Simulation summary

## defect chalcopyrite HgGa$_2$S$_4$
r2SCAN0 results
calculated band gap: 3.63 eV
measured: band gap 2.84 eV